Benchmark for La21Fe8C12Sb7 (Fm-3m)

Volume. In the lab it is 23.02 Å³/atom (293 K, diffraction). Calculations give 23.48 Å³/atom with r2SCAN meta-GGA.